Simulation summary

MnPtNiGa in F-43m (at 4 GPa) was studied in MACE-MPA-0 (machine-learned potential), where its volume equals 14 Å³ per atom. the lanthanum iridium cobalt silicide LaIrCoSi2 in I-4m2 was studied in GGA-PBEsol, where its density of states within about 0.2 eV of the Fermi level equals 0.514 states/eV per atom. Within PET-OMat-S (machine-learned potential), intermetallic UNi5 in F-43m (+1.5% (111) biaxial strain) is found to have a lowest optical phonon at the zone centre (negative if imaginary) of 66.36 cm⁻¹. LiSeAsS in Cm was studied in GGA-PBEsol, where its extinction coefficient at 193 nm equals 1.782. Rb2SBr4 in I4/mmm was studied in AM05, where its formation energy equals -1.0 eV per atom. the scandium rhodium germanide ScRhGe in P-62m (+1.6% strain along [11-20], no Poisson relaxation) was studied in SevenNet-l3i5 (machine-learned potential), where its energy relative to the unstrained cell equals 2.625 meV/atom and its uniaxial stress, positive in tension equals 3.080 GPa. Within MACE-MPA-0 (machine-learned potential), the molybdenum chromium titanium nitride Mo2CrTiN4 in P-3m1 (remark: without LO-TO splitting) is found to have a highest zone-center phonon frequency of 577 cm⁻¹. Within N12-SX, ordered BeGeP0.5Sb0.5As in P1 (67% unlike-species pairs, P1 ordering) (remark: doubtful: a label or description may not fit the structure that was computed) is found to have an energy relative to the C2 order of 0.000 meV/atom. Li2TeCl6 in P-31c was studied in PET-OMat-S+D3(BJ) (machine-learned potential), where its volume equals 23 Å³ per atom. Within PET-OMat-S (machine-learned potential), Al2B3N3P2 in R3m (remark: doubtful: it includes the strain energy of another functional's geometry) is found to have a formation energy of -0.4 eV per atom. Within PBEsol+D3(BJ), Zn3P2O8 in P-1 (-1.5% uniaxial strain along [010]) is found to have a theoretical smallest direct gap of 3.684 eV. Within mTASK, intermetallic Mn3Sn2 in Pnma (under biaxial strain of -2.25% in the (001) plane, other dimensions fixed) is found to have a density of states within about 0.4 eV of the Fermi level of 0.428 states/eV per atom, a spin polarisation near the Fermi level of -43.99 % and a largest spin moment on one atom of 3.625 μB. Experiment gives unstrained Mn3Sn2 (Pnma) an ordered moment of 3 μB (powder, for Mn, neutron diffraction at low temperature). RbLiHgSe2 in I-4m2 was studied in SevenNet-0 (machine-learned potential), where its lowest optical phonon at the zone centre (negative if imaginary) equals 34.85 cm⁻¹. Within PET-OMAD-S (machine-learned potential), the copper mercury scandium selenide CuHg2ScSe4 in Cm is found to have a shear modulus (Hill average) of 12.32 GPa, a Young's modulus (Hill average) of 34.26 GPa, a Poisson's ratio (Hill average) of 0.390, a longitudinal speed of sound in a polycrystal of 3.212 km/s, a transverse speed of sound in a polycrystal of 1.363 km/s and an elastic Debye temperature of 155.2 K. Cu2SO3 in P2_1/c (under biaxial strain of +1.6% in the (010) plane, other dimensions fixed) was studied in r²SCAN, where its mean distance to the nearest neighbour equals 1.711 Å, its shortest distance from S to its first shell of neighbours equals 1.522 Å and its longest distance from S to its first shell of neighbours equals 1.536 Å. InSbS2 in P2/m was studied in PET-MAD-S 1.6 (machine-learned potential), where its shear modulus (Hill average) equals 13.35 GPa, its Young's modulus (Hill average) equals 35.79 GPa, its Poisson's ratio (Hill average) equals 0.341, its longitudinal speed of sound in a polycrystal equals 3.380 km/s, its transverse speed of sound in a polycrystal equals 1.662 km/s and its elastic Debye temperature equals 188.0 K.